H$_{12}$K$_{2}$N$_{6}$Zr in R$\bar{3}$c; r2SCAN; optical permittivity ε$_{opt}$ 3.20; ε$_{ion}$ 18.5; refractive index 1.79; n$_{max}$ − n$_{min}$ 0.043; below-bandgap Fresnel reflectance 0.080; high-frequency polarizability α$_{∞}$ 20.1 Å³ per formula unit
beta-cadmium diphosphide; r2SCAN; optical permittivity ε$_{opt}$ 8.88; ε$_{ion}$ 1.81; refractive index 2.98; n$_{max}$ − n$_{min}$ 0.096; below-bandgap Fresnel reflectance 0.247; high-frequency polarizability α$_{∞}$ 12.1 Å³ per formula unit [experiment: refractive index = 3.422 (single crystal, at 632.8 nm, in the basal plane, 293 K); CdP2 (tetragonal): electronic permittivity = 7.7 (single crystal, along c, 300 K, infrared reflectivity oscillator fit)]
calcium dioxide (CaO$_{2}$) in C2/c; HSE06; optical permittivity ε$_{opt}$ 3.02; refractive index 1.74; n$_{max}$ − n$_{min}$ 0.165; below-bandgap Fresnel reflectance 0.073; high-frequency polarizability α$_{∞}$ 3.55 Å³ per formula unit [experiment: CaO2 (tetragonal, I4/mmm): refractive index = 1.895 (at 589 nm)]
Bi2TeO6 in Cmce; r2SCAN (remark: has imaginary modes); optical permittivity ε$_{opt}$ 5.42; refractive index 2.33; n$_{max}$ − n$_{min}$ 0.115; below-bandgap Fresnel reflectance 0.159; high-frequency polarizability α$_{∞}$ 17.2 Å³ per formula unit; maximum polar LO phonon wavenumber 774 1/cm
LaO$_{24}$Y$_{15}$ in C2; r2SCAN; optical permittivity ε$_{opt}$ 3.77; ε$_{ion}$ 9.33; refractive index 1.94; n$_{max}$ − n$_{min}$ 0.003; below-bandgap Fresnel reflectance 0.103; high-frequency polarizability α$_{∞}$ 69.4 Å³ per formula unit
Cu2Ga2Se3S in C2; r2SCAN; optical permittivity ε$_{opt}$ 8.91; ε$_{ion}$ 2.42; refractive index 2.99; n$_{max}$ − n$_{min}$ 0.034; below-bandgap Fresnel reflectance 0.248; high-frequency polarizability α$_{∞}$ 29.0 Å³ per formula unit
Ba$_{2}$GaLiS$_{4}$ in P2$_{1}$/m; r²SCAN and r²SCAN+rVV10; optical permittivity ε$_{opt}$ 4.68; refractive index 2.16; n$_{max}$ − n$_{min}$ 0.029; below-bandgap Fresnel reflectance 0.135; high-frequency polarizability α$_{∞}$ 26.0 Å³ per formula unit; maximum polar LO phonon wavenumber 448 1/cm
Ba$_{2}$CuO$_{8}$P$_{2}$ in C2/m; r²SCAN and HSE06; optical permittivity ε$_{opt}$ 2.67; ε$_{ion}$ 3.78; refractive index 1.63; n$_{max}$ − n$_{min}$ 0.065; below-bandgap Fresnel reflectance 0.058; high-frequency polarizability α$_{∞}$ 17.8 Å³ per formula unit
Ba$_{8}$In$_{8}$O$_{19}$ in Cm; HSE06; optical permittivity ε$_{opt}$ 4.10; refractive index 2.03; n$_{max}$ − n$_{min}$ 0.054; below-bandgap Fresnel reflectance 0.115; high-frequency polarizability α$_{∞}$ 73.9 Å³ per formula unit
NASICON-type O$_{12}$P$_{3}$RbSn$_{2}$; HSE06; optical permittivity ε$_{opt}$ 2.70; refractive index 1.64; n$_{max}$ − n$_{min}$ 0.027; below-bandgap Fresnel reflectance 0.059; high-frequency polarizability α$_{∞}$ 20.9 Å³ per formula unit
FeMn$_{2}$O$_{6}$Ta in R3; r²SCAN+U and HSE06; optical permittivity ε$_{opt}$ 5.03; ε$_{ion}$ 20.6; refractive index 2.24; n$_{max}$ − n$_{min}$ 0.082; below-bandgap Fresnel reflectance 0.147; high-frequency polarizability α$_{∞}$ 15.3 Å³ per formula unit
vacancy-ordered double perovskite Cs2TeCl6 in Fm-3m; HSE06; optical permittivity ε$_{opt}$ 3.27; refractive index 1.81; n$_{max}$ − n$_{min}$ 0.000; below-bandgap Fresnel reflectance 0.083; high-frequency polarizability α$_{∞}$ 28.6 Å³ per formula unit
NiTi2O5 in C2/c; HSE06; optical permittivity ε$_{opt}$ 5.25; refractive index 2.29; n$_{max}$ − n$_{min}$ 0.102; below-bandgap Fresnel reflectance 0.154; high-frequency polarizability α$_{∞}$ 11.7 Å³ per formula unit
Ba5Ir2O10 in C2221; PBEsol+U; optical permittivity ε$_{opt}$ 9.81; ε$_{ion}$ 16.9; refractive index 3.13; n$_{max}$ − n$_{min}$ 0.245; below-bandgap Fresnel reflectance 0.266; high-frequency polarizability α$_{∞}$ 47.9 Å³ per formula unit
Mg$_{2}$O$_{6}$SbSc in R3; HSE06; optical permittivity ε$_{opt}$ 3.52; refractive index 1.88; n$_{max}$ − n$_{min}$ 0.012; below-bandgap Fresnel reflectance 0.093; high-frequency polarizability α$_{∞}$ 12.0 Å³ per formula unit
KNaTe in Pnma; HSE06; optical permittivity ε$_{opt}$ 4.01; refractive index 2.00; n$_{max}$ − n$_{min}$ 0.007; below-bandgap Fresnel reflectance 0.111; high-frequency polarizability α$_{∞}$ 11.9 Å³ per formula unit
matlockite-type samarium oxide chloride; r2SCAN; optical permittivity ε$_{opt}$ 4.06; ε$_{ion}$ 10.0; refractive index 2.02; n$_{max}$ − n$_{min}$ 0.063; below-bandgap Fresnel reflectance 0.113; high-frequency polarizability α$_{∞}$ 6.46 Å³ per formula unit
CsPrMo2O8 in Pccm; HSE06; optical permittivity ε$_{opt}$ 3.25; refractive index 1.80; n$_{max}$ − n$_{min}$ 0.054; below-bandgap Fresnel reflectance 0.082; high-frequency polarizability α$_{∞}$ 21.1 Å³ per formula unit
Cu$_{3}$MgScSe$_{4}$ in P$\bar{4}$3m; r2SCAN; optical permittivity ε$_{opt}$ 6.69; ε$_{ion}$ 2.61; refractive index 2.59; n$_{max}$ − n$_{min}$ 0.000; below-bandgap Fresnel reflectance 0.196; high-frequency polarizability α$_{∞}$ 30.7 Å³ per formula unit
NiSiF6 in R-3; HSE06; optical permittivity ε$_{opt}$ 2.10; refractive index 1.45; n$_{max}$ − n$_{min}$ 0.007; below-bandgap Fresnel reflectance 0.034; high-frequency polarizability α$_{∞}$ 5.54 Å³ per formula unit
AuS$_{2}$V in P6$_{3}$/mmc; r²SCAN+U and HSE06; optical permittivity ε$_{opt}$ 11.3; ε$_{ion}$ 0.66; refractive index 3.36; n$_{max}$ − n$_{min}$ 0.157; below-bandgap Fresnel reflectance 0.293; high-frequency polarizability α$_{∞}$ 13.7 Å³ per formula unit
scandium orthotantalate (ScTaO$_{4}$) in P2$_{1}$/c; HSE06; optical permittivity ε$_{opt}$ 4.45; refractive index 2.11; n$_{max}$ − n$_{min}$ 0.112; below-bandgap Fresnel reflectance 0.127; high-frequency polarizability α$_{∞}$ 9.10 Å³ per formula unit
As$_{2}$Co$_{2}$CuO$_{8}$ in P$\bar{1}$; HSE06; optical permittivity ε$_{opt}$ 3.46; refractive index 1.86; n$_{max}$ − n$_{min}$ 0.115; below-bandgap Fresnel reflectance 0.090; high-frequency polarizability α$_{∞}$ 16.8 Å³ per formula unit
BaMnSrTe$_{3}$ in Cmcm; r²SCAN+rVV10 and PBEsol+U; optical permittivity ε$_{opt}$ 6.68; ε$_{ion}$ 5.19; refractive index 2.58; n$_{max}$ − n$_{min}$ 0.088; below-bandgap Fresnel reflectance 0.195; high-frequency polarizability α$_{∞}$ 33.3 Å³ per formula unit
FeInO$_{6}$Te in P4$_{2}$nm; HSE06; optical permittivity ε$_{opt}$ 4.39; refractive index 2.10; n$_{max}$ − n$_{min}$ 0.105; below-bandgap Fresnel reflectance 0.125; high-frequency polarizability α$_{∞}$ 13.2 Å³ per formula unit
CrO$_{12}$P$_{3}$TiZn in R3c; HSE06; optical permittivity ε$_{opt}$ 3.24; refractive index 1.80; n$_{max}$ − n$_{min}$ 0.019; below-bandgap Fresnel reflectance 0.082; high-frequency polarizability α$_{∞}$ 21.9 Å³ per formula unit
SSc$_{2}$Se$_{2}$ in C2/m; r2SCAN; optical permittivity ε$_{opt}$ 7.99; ε$_{ion}$ 12.3; refractive index 2.83; n$_{max}$ − n$_{min}$ 0.148; below-bandgap Fresnel reflectance 0.228; high-frequency polarizability α$_{∞}$ 19.8 Å³ per formula unit
CaIr$_{2}$P$_{2}$ in P3$_{2}$21; r2SCAN; optical permittivity ε$_{opt}$ 29.0; ε$_{ion}$ 15.7; refractive index 5.39; n$_{max}$ − n$_{min}$ 0.584; below-bandgap Fresnel reflectance 0.472; high-frequency polarizability α$_{∞}$ 19.2 Å³ per formula unit
BaV2O6 in C222; HSE06; optical permittivity ε$_{opt}$ 3.42; refractive index 1.85; n$_{max}$ − n$_{min}$ 0.078; below-bandgap Fresnel reflectance 0.089; high-frequency polarizability α$_{∞}$ 15.1 Å³ per formula unit
H$_{2}$O$_{12}$S$_{3}$Th in P$\bar{1}$; r2SCAN; optical permittivity ε$_{opt}$ 2.68; ε$_{ion}$ 5.70; refractive index 1.64; n$_{max}$ − n$_{min}$ 0.062; below-bandgap Fresnel reflectance 0.059; high-frequency polarizability α$_{∞}$ 19.5 Å³ per formula unit
zinc(II) oxide (ZnO) in P6$_{3}$mc; r2SCAN; optical permittivity ε$_{opt}$ 4.44; ε$_{ion}$ 4.74; refractive index 2.11; n$_{max}$ − n$_{min}$ 0.007; below-bandgap Fresnel reflectance 0.127; high-frequency polarizability α$_{∞}$ 3.01 Å³ per formula unit [experiment: ZnO (2H, P63mc): electronic permittivity = 3.72; ZnO (hexagonal, P63mc): size of the birefringence = 0.016 (at 589 nm); ZnO (zincite, P63mc): refractive index = 2.013 (at 589 nm)]
YbTaO4 in C2/c; HSE06; optical permittivity ε$_{opt}$ 4.19; refractive index 2.05; n$_{max}$ − n$_{min}$ 0.109; below-bandgap Fresnel reflectance 0.118; high-frequency polarizability α$_{∞}$ 8.77 Å³ per formula unit